Computed values

Q: What does r²SCAN+U give for As2 O5 V1 (Cmc2₁)?
A: The ρ_calc is 3.98 g cm⁻³ and the decomposition energy (negative if stable) is 27 meV/atom.

Task: estimate the r²SCAN+rVV10 result for the (110) surface of V3MnCo4 (Im-3m).
Answer: surface energy 2.92 J m⁻²

Task: estimate the r²SCAN+rVV10 result for Au2 C1 Mo1 O6 (P4₂/nnm).
Answer: ρ_calc 4.47 g cm⁻³, decomposition energy (negative if stable) 254 meV/atom and atomization energy per atom 4.87 eV/atom

Q: What does r2SCAN meta-GGA give for Ge1 Mn1 Pd1 (Pnma) (remark: the magnetic order is undecided)?
A: The maximum local moment m_max is 3.95 Bohr magnetons, the magnetisation μ_0M is 0.00 T, the absolute spin polarisation at the Fermi level is 0.00 % and the FM stabilisation energy against the most favourable competing order is -2.6 meV per magnetic atom.
In the lab, Ge1 Mn1 Pd1 (P-62m) shows a net moment of 1.17 μB/atom (at 6 K).

Q: What does r2SCAN meta-GGA give for LuMoGe (Cmcm)?
A: The ρ_calc is 10.06 g cm⁻³, the decomposition energy (negative if stable) is 185 meV/atom, the atomization energy per atom is 5.03 eV/atom and the DOS at the Fermi level is 0.74 per eV per atom.

Task: estimate the r2SCAN meta-GGA result for Al1 Fe1 Ti1 (Imma).
Answer: elastic shear modulus 92 GPa and Young's modulus 223 GPa

Task: estimate the r2SCAN meta-GGA result for La1 N3 Yb2 (P4mm).
Answer: volume 15.4 Å³/atom

Task: estimate the r²SCAN+rVV10 result for Bi1 Mn1 Rh1 Se4 (P2₁/m).
Answer: enthalpy of formation -0.49 eV/atom